{"compound": "Nb2AsP", "space_group": "Imm2", "method": "HSE", "density of states within about 0.2 eV of the Fermi level [states/eV per atom]": 0.122}
{"compound": "ordered Mg0.5Hg0.5SnAs1.5P0.5", "space_group": "P1, No. 1", "system": "under biaxial strain of +2.25% in the (001) plane", "method": "GGA-PBEsol", "volume [Å³/atom]": 27.5}
{"compound": "delta-gallium monoselenide", "system": "uniaxially strained by +2% along [11-20]", "method": "HSE06+D3(BJ)", "calculated smallest direct gap [eV]": 1.666, "experiment": "GaSe (P63mc): band gap 3.5 eV (film, 1 layer, 77 K, scanning tunnelling spectroscopy)"}
{"compound": "calcium metagermanate", "space_group": "Cmcm, No. 63", "method": "r²SCAN+SOC", "calculated smallest direct gap [eV]": 3.461}